formula & space group & method & result & measured \\
\hline
Bi2Mg2Ca & P-3m1, #164 & r²SCAN+rVV10 & bulk modulus 40 GPa & bulk modulus = 37 GPa (synchrotron XRD in a diamond anvil cell) \\
ScCuRb2Cl6 & Fm-3m, #225 & r²SCAN+U+rVV10 & volume 24.8 Å³/atom & - \\